First-principles data

BeAlO<sub>4</sub>B (space group P2<sub>1</sub>, no. 4) by HSE06 → calculated E<sub>gap</sub> 6.41 eV
Sc2In3Pb3 (space group P-4m2) by r²SCAN → calculated E<sub>gap</sub> 0.00 eV
cadmium metaarsenate (CdAs<sub>2</sub>O<sub>6</sub>) (space group P-31m, no. 162) by r²SCAN → calculated E<sub>gap</sub> 3.07 eV
ordered HfI<sub>0.5</sub>Cl<sub>2.5</sub> (space group Amm2, no. 38) by HSE06 → calculated E<sub>gap</sub> 0.71 eV
Cd<sub>3</sub>LuCsS<sub>5</sub> (space group R3m, no. 160) by HSE06 → calculated E<sub>gap</sub> 2.68 eV
Os<sub>2</sub>Ta<sub>2</sub>Ti (space group R-3m, no. 166) by GGA-PBE → calculated E<sub>gap</sub> 0.00 eV
CuPbO<sub>2</sub>Br (space group Cmmm, no. 65) by r²SCANh → calculated E<sub>gap</sub> 0.81 eV
Ba<sub>3</sub>P<sub>14</sub> (space group P-1, no. 2) by HSE06 → calculated E<sub>gap</sub> 2.09 eV
LaRbS₂ (space group R3̄m), start: r²SCAN by GW (G0W0 from r²SCAN) → calculated E<sub>gap</sub> 4.10 eV; vs lab value: LaRbS2 (R-3m): band gap = 3.84 eV (doped, band edge in photoluminescence excitation)
Cs2TlYI6 (space group Fm-3m) by HSE06 → calculated E<sub>gap</sub> 3.88 eV
SnCu<sub>2</sub>Cs<sub>2</sub>Se<sub>4</sub> (space group C222, no. 21) by HSE06 → calculated E<sub>gap</sub> 1.38 eV
LiMgBO3 (space group C2/c) by r²SCAN → calculated E<sub>gap</sub> 5.63 eV
ThCeO<sub>4</sub> (space group P4/mmm, no. 123) by r²SCAN → calculated E<sub>gap</sub> 1.94 eV
PbBa<sub>2</sub> (space group Pnma, no. 62), start: r²SCAN by GW (G0W0 from r²SCAN) → calculated E<sub>gap</sub> 0.43 eV
CdCsAs (space group Cmcm, no. 63) by HSE06 → calculated E<sub>gap</sub> 0.81 eV
LiCAF (LiCaAlF<sub>6</sub>) (space group R3, no. 146) by HSE06 → calculated E<sub>gap</sub> 9.76 eV; vs lab value: LiCaAlF6 (Li2ZrF6 type, P-31c): band gap = 12.65 eV